According to r²SCAN, Ge2WO5 (Pbcn) has a volume per atom of 14.4 A^3/atom.
At the r²SCAN level, Sr$_2$YBiSe$_5$ (Cmc2$_1$, No. 36) shows a volume per atom of 29.6 A^3/atom.
At the r²SCAN level, RbInGeCl6 (P-1) shows a volume per atom of 29.4 A^3/atom.
At the r²SCAN level, CrAg (P4/nmm, No. 129) shows a volume per atom of 15.2 A^3/atom.
At the r2SCAN+rVV10 level, Sr$_{12}$Pb$_4$Po$_3$Te$_{13}$ (R3m, No. 160) (no spin) shows a volume per atom of 37.1 A^3/atom.
According to r2SCAN+rVV10, Ag$_3$Ga$_2$P$_3$ (P6$_3$, No. 173) has a volume per atom of 19.6 A^3/atom.
At the r²SCAN level, Ra$_2$SiO$_4$ (C2/m, No. 12) shows a volume per atom of 17.5 A^3/atom.
According to r²SCAN, FeNi (Pmma, No. 51) has a volume per atom of 11.3 A^3/atom. When FeNi (P4/mmm) is measured, the volume is 11.49 Å³/atom (diffraction).
At the r2SCAN+U level, CoZrRuO6 (P-31c) shows a volume per atom of 10.7 A^3/atom.
According to r2SCAN+U, SrMgVF$_6$ (Cccm, No. 66) has a volume per atom of 13.6 A^3/atom.
According to r2SCAN+rVV10, molybdenum monosulfide (MoS) (R$\bar{3}$m, No. 166) has a volume per atom of 17.9 A^3/atom.
According to r²SCAN, Ba$_3$Hf$_2$O$_7$ (I4/mmm, No. 139) has a volume per atom of 15.8 A^3/atom.